Simulation summary

crystal  space group  case  theory  remark  result  measured
RuB2  Pmmn  -  r²SCAN  -  lowest ω_opt(Γ) (< 0 if imaginary) 138.4 cm-1  -
Ti3Nb2C2N3  Imm2  -1.5% (001) biaxial strain  PBEsol  -  volume per atom 10 Å³ per atom  -
Ti2WMoAl12  P4/mmm  -  PET-OMat-S (machine-learned potential)  -  volume per atom 15 Å³ per atom  -
TiMnGa2  Cmmm  -  AM05  -  net magnetization 0.6 μB per atom  -
Al3B3N4P2  Cm  -  LDA  -  volume per atom 12 Å³ per atom  -
Au4MnO4  I-42m  -1.5% uniaxial deformation along [001]  PBE  -  D(E) averaged from about 0.2 eV below to about 0.2 eV above E_F 0.418 states/eV per atom; spin polarization near the Fermi level 56.76 %; max. atomic spin moment m_s 0.605 μ_B; energy difference ΔE with respect to the unstrained lattice 0.765 meV per atom; uniaxial stress (tension positive) -0.808 GPa  -
monoclinic RbH2PO4  P21/c  -  MACE-MPA-0 (machine-learned potential)  -  formation energy per atom -2.0 eV atom⁻¹  RbH2PO4 (I-42d): formation enthalpy -1569.7 kJ/mol (298 K)
1T-TaSe2  P-3m1  -  PET-MAD-S 1.6 (machine-learned potential)  doubtful: it includes the strain energy of another functional's geometry  energy relative to the 2H phase 24.10 meV per atom  -
ScGa2AlO6  R3  R3 order with 54% unlike pairs  PBE  -  ΔE relative to the R3 ordered structure (46% unlike pairs) -1.390 meV per atom; directionally averaged hole effective mass (harmonic mean) 2.165 m_e  -
Ga3AlO6  R3  -  PBEsol  -  volume per atom 9 Å³ per atom  -
Nb3CN  R3m  -  PET-OMAD-S (machine-learned potential)  without LO-TO splitting  highest-frequency Γ mode without LO–TO splitting 622 cm-1  -
MnTe  P63/mmc  -1% uniaxial deformation along [11-20]  MACE-MPA-0 (machine-learned potential)  not the ground state  volume per atom 24 Å³ per atom  unstrained MnTe (Fm-3m): volume 26.73 Å³/atom (diffraction)
HfTe2  P-3m1  -  LDA  -  lowest ω_opt(Γ) (< 0 if imaginary) 106.0 cm-1  -
Ba2Ru2N3F3  Fmm2  -  PBE  -  volume per atom 20 Å³ per atom  -
PtS2  P-3m1  -0.8% (0001) biaxial strain  LDA  without LO-TO splitting  highest-frequency Γ mode without LO–TO splitting 338 cm-1  PtS2 (P-3m1): highest zone-centre phonon 343 cm⁻¹ (film, Raman)
Pb2HfTiO6  I4/m  -2.25% biaxial strain in the (001) plane, other dimensions held  PBE  -  average nearest-neighbor distance ⟨d_NN⟩ 2.101 angstrom; minimum distance from Ti to its nearest neighbors 1.946 angstrom; longest Ti–neighbour distance in the first coordination sphere 1.994 angstrom  -
Cs2PbF6  Fm-3m  -  LAK  doubtful: it includes the strain energy of another functional's geometry  formation energy per atom -2.7 eV atom⁻¹  -
Pb2LaTaO6  P4/mmm  -  r²SCAN  -  average electron effective mass 0.28 m_e  -
NbMo2  Fmmm  -  PBE  -  D(E) averaged from about 0.2 eV below to about 0.2 eV above E_F 0.538 states/eV per atom; average Fermi velocity 7.769 10⁵ m/s  -
Ge5C7  Cm  -2.25% biaxial strain in the (010) plane  PBEsol  -  volume per atom 12 Å³ per atom  -
anatase-type ZrO2  -  uniaxially strained by +1% along [001], zero transverse strain  rigid-ion Morse (force field)  -  energy difference ΔE with respect to the unstrained lattice 1.009 meV per atom; uniaxial stress (tension positive) 2.266 GPa  -
ReMoS4  P-6m2  -  PBE+D3(BJ)  -  volume per atom 17 Å³ per atom  -
NiCrSb  F-43m  -  PBE  -  D(E) averaged from about 0.2 eV below to about 0.2 eV above E_F 0.638 states/eV per atom; average Fermi velocity 3.468 10⁵ m/s; spin polarization near the Fermi level 90.96 %; max. atomic spin moment m_s 2.938 μ_B  -
MoFe2Al  I4/mmm  +2.25% biaxial strain in the (001) plane, other dimensions held  PBEsol  -  computed band-gap energy 0.0 eV  -